Simulation summary

MS2 run on Ga7Te10 in R32, neutral Ga vacancy (site 3 of 3), 34-atom cell finished: theoretical maximum bandgap in the neighbourhood of the Fermi energy = 1.160 eV, theoretical energy gap between occupied and unoccupied states = 0.000 eV
HSE06 hybrid DFT run on LaYO3 in P3m1 finished: theoretical maximum bandgap in the neighbourhood of the Fermi energy = 5.601 eV, theoretical energy gap between occupied and unoccupied states = 5.601 eV
HSE06 hybrid DFT run on Sc2Ge2Te5 in P-3m1, No. 164, I_Te defect (next to 3 Sc), 1 of 20 replaced (remark: doubtful: the moment doesn't fit the electron count, so bands are partly filled on this k-mesh) finished: theoretical maximum bandgap in the neighbourhood of the Fermi energy = 0.898 eV, theoretical energy gap between occupied and unoccupied states = 0.000 eV, total magnetic moment per cell = 0.504 μ_B, maximum site-projected spin moment = 0.039 μ_B
r2SCAN meta-GGA run on InGaSeTe in R3m, No. 160 finished: theoretical maximum bandgap in the neighbourhood of the Fermi energy = 0.936 eV, theoretical energy gap between occupied and unoccupied states = 0.936 eV
HSE06 hybrid DFT run on Mo2S2SeTe in P3m1, No. 156 finished: theoretical maximum bandgap in the neighbourhood of the Fermi energy = 0.774 eV, theoretical energy gap between occupied and unoccupied states = 0.774 eV
SCAN run on Al3PSb2 in I-4m2, No. 119, Ge_P defect, 1 of 5 replaced finished: theoretical maximum bandgap in the neighbourhood of the Fermi energy = 1.125 eV, theoretical energy gap between occupied and unoccupied states = 0.000 eV
GFN1-xTB (tight binding) run on Ge2Si3 in Imm2 finished: theoretical maximum bandgap in the neighbourhood of the Fermi energy = 0.327 eV, theoretical energy gap between occupied and unoccupied states = 0.327 eV
PBE+D3(BJ) run on Ge3N4 in P31c, No. 159, V_N^× defect (site 4 of 4), 28-site supercell finished: theoretical maximum bandgap in the neighbourhood of the Fermi energy = 1.297 eV, theoretical energy gap between occupied and unoccupied states = 0.000 eV
GGA-PBE run on Sc3In3AlN7 in Cm, No. 8 finished: theoretical maximum bandgap in the neighbourhood of the Fermi energy = 1.351 eV, theoretical energy gap between occupied and unoccupied states = 1.351 eV
GGA-PBE run on Ca3Ag3AsP2 in P3, No. 143, V_P^× defect (next to 3 Ag and 6 Ca), 27-site supercell (remark: doubtful) finished: theoretical maximum bandgap in the neighbourhood of the Fermi energy = 0.223 eV
GGA-PBEsol run on alpha-PbO2-type SnO2 finished: theoretical maximum bandgap in the neighbourhood of the Fermi energy = 1.252 eV, theoretical energy gap between occupied and unoccupied states = 1.252 eV [lab value: SnO2 (Pbcn): band gap = 3.74 eV (film, optical transmission)]
HSEsol run on MgNiF4 in Cmmm, No. 65 (remark: doubtful) finished: theoretical maximum bandgap in the neighbourhood of the Fermi energy = 5.851 eV
PBE0 run on HfO2 in Pca21 finished: theoretical maximum bandgap in the neighbourhood of the Fermi energy = 6.850 eV, theoretical energy gap between occupied and unoccupied states = 6.850 eV [lab value: HfO2 (monoclinic, P21/c): band gap = 5.7 eV]
HSE06@PBE run on Ga3Se2S in Cm, No. 8 finished: theoretical maximum bandgap in the neighbourhood of the Fermi energy = 1.742 eV, theoretical energy gap between occupied and unoccupied states = 1.742 eV
DFT-LDA run on ScGe2SbTe5 in P3m1, No. 156, V_Te^× defect (next to 3 Sb), 36-site supercell finished: theoretical maximum bandgap in the neighbourhood of the Fermi energy = 0.231 eV, theoretical energy gap between occupied and unoccupied states = 0.000 eV
PW91 run on Si9Ge3N16 in P1, neutral Ge-on-Si antisite (site 9 of 9), 28-atom cell finished: theoretical maximum bandgap in the neighbourhood of the Fermi energy = 3.737 eV, theoretical energy gap between occupied and unoccupied states = 3.737 eV
HSE06@PBE run on InGa2Al2N5 in Cm, neutral In-on-Al antisite (site 2 of 2), 30-atom cell finished: theoretical maximum bandgap in the neighbourhood of the Fermi energy = 2.153 eV, theoretical energy gap between occupied and unoccupied states = 2.153 eV
PBE0 run on TiSiO4 in F-43m, No. 216, V_O^× defect, 24-site supercell finished: theoretical maximum bandgap in the neighbourhood of the Fermi energy = 4.670 eV, theoretical energy gap between occupied and unoccupied states = 4.670 eV
GGA-PBE run on W2S3Te in P3m1, No. 156, Br_S defect (site 3 of 3), 1 of 12 replaced finished: theoretical maximum bandgap in the neighbourhood of the Fermi energy = 0.299 eV, theoretical energy gap between occupied and unoccupied states = 0.000 eV
HSE06 hybrid DFT run on zinc-blende InP in F-43m finished: theoretical maximum bandgap in the neighbourhood of the Fermi energy = 1.360 eV, theoretical energy gap between occupied and unoccupied states = 1.360 eV [lab value: band gap = 1.42 eV (zincblende, direct)]
HSE06@PBE run on MoSSe in P3m1, No. 156 finished: theoretical maximum bandgap in the neighbourhood of the Fermi energy = 0.864 eV, theoretical energy gap between occupied and unoccupied states = 0.864 eV [lab value: MoSSe (P3m1): optical gap = 1.78 eV (film, 1 layer, 0 K, photoluminescence of the neutral exciton)]
GGA-PBE run on Sc2AlN3 in P-3m1, No. 164 finished: theoretical maximum bandgap in the neighbourhood of the Fermi energy = 0.394 eV, theoretical energy gap between occupied and unoccupied states = 0.394 eV
HSE06 hybrid DFT run on GeSi2 in P3m1, neutral Si-on-Ge antisite (site 2 of 4), 48-atom cell finished: theoretical maximum bandgap in the neighbourhood of the Fermi energy = 1.103 eV, theoretical energy gap between occupied and unoccupied states = 1.103 eV
GGA-PBE run on ScIn3O6 in R3, No. 146, Sc_In^× defect (site 2 of 3), 30-site supercell finished: theoretical maximum bandgap in the neighbourhood of the Fermi energy = 2.286 eV, theoretical energy gap between occupied and unoccupied states = 2.286 eV